cubic Sr3InO in Pm-3m, +2% biaxial strain in the (001) plane, other dimensions held by SevenNet-l3i5 (machine-learned potential) (remark: without LO-TO splitting) => highest optical phonon frequency at Γ 226 cm⁻¹
CaAu4P2 in R-3m by MACE-MPA-0 (machine-learned potential) (remark: without LO-TO splitting) => highest optical phonon frequency at Γ 153 cm⁻¹
Cu3Au-type TiIr3, at 10 GPa by GGA-PBEsol (remark: without LO-TO splitting) => highest optical phonon frequency at Γ 236 cm⁻¹
orthorhombic Y2SSe2 in Immm by PET-OMAD-S (machine-learned potential) (remark: without LO-TO splitting) => highest optical phonon frequency at Γ 275 cm⁻¹
Ca2CdTeO6 in Fm-3m by MACE-MPA-0 (machine-learned potential) (remark: without LO-TO splitting) => highest optical phonon frequency at Γ 774 cm⁻¹
trigonal Cs3RbNa2As2 in P3m1, on the lattice of Cs3RbNa2P2 by r²SCAN (remark: without LO-TO splitting) => highest optical phonon frequency at Γ 167 cm⁻¹
orthorhombic Pb3O4 in Pbam, +4.5% uniaxial strain along [010] by r²SCAN (remark: without LO-TO splitting) => highest optical phonon frequency at Γ 503 cm⁻¹; vs lab value: unstrained Pb3O4 (minium, P42/mbc): highest zone-centre phonon 548 cm⁻¹ (powder, 295 K, micro-Raman)
rhombohedral TiTeHI in R3m, on the lattice of TiSeHI by rVV10 (remark: without LO-TO splitting) => highest optical phonon frequency at Γ 853 cm⁻¹
tetragonal BaIn2Ga2 in I4/mmm, +3.6% biaxial strain in the (110) plane, other dimensions held by HSE (remark: without LO-TO splitting) => highest optical phonon frequency at Γ 178 cm⁻¹
cubic ScZrRhCu in F-43m, +1.5% biaxial strain in the (001) plane by PET-OMAD-S (machine-learned potential) (remark: without LO-TO splitting) => highest optical phonon frequency at Γ 241 cm⁻¹
NaAgHgGeSSe3 in P1, -1% biaxial strain in the (010) plane by r²SCAN (remark: without LO-TO splitting) => highest optical phonon frequency at Γ 366 cm⁻¹
K2NiF4-type Ca2SiO4 in I4/mmm by r²SCAN (remark: without LO-TO splitting) => highest optical phonon frequency at Γ 744 cm⁻¹